Sc6O [P-31m], -4.5% strain along [0001], no Poisson relaxation; SevenNet-l3i5 (machine-learned potential); wavenumber of the lowest-lying optical phonon at the Brillouin zone centre (negative if imaginary): 135.2 cm-1
ZrAuGa [F-43m]; LMBJ; m_h* (harmonic average over directions): 0.292 m0
perovskite GdScO3; LDA+U; net magnetization: 1.40 μB/atom
NbNi2In [P4/mmm]; HSE06; density of electronic states g(E) within roughly 0.2 eV on either side of the Fermi level: 0.376 states/eV per atom; Fermi velocity averaged over the Fermi surface: 5.641 10⁵ m/s
ScMoB2 [Amm2]; r2SCAN+D3(BJ); formation energy from the elements: -0.66 eV atom⁻¹
SrAg2GaGe [I4mm]; PBEsol; formation energy from the elements: -0.37 eV atom⁻¹
wolframite-type MgWO4, +1.6% biaxial strain parallel to (001); r2SCAN; a-axis lattice constant: 4.760 Å; lattice constant b: 5.777 Å; c: 4.871 Å; ρ: 6.747 g/cm^3; average nearest-neighbor distance: 1.875 Å; min. Mg–1NN distance: 2.074 Å [observed: MgWO4 (P2/c): a = 4.689, b = 5.675, c = 4.929 Å (on the paper's own axes); unstrained MgWO4 (P2/c): density = 6.89 g/cm³]
RbKNaAs [F-43m]; HSE06; formation energy from the elements: -0.34 eV atom⁻¹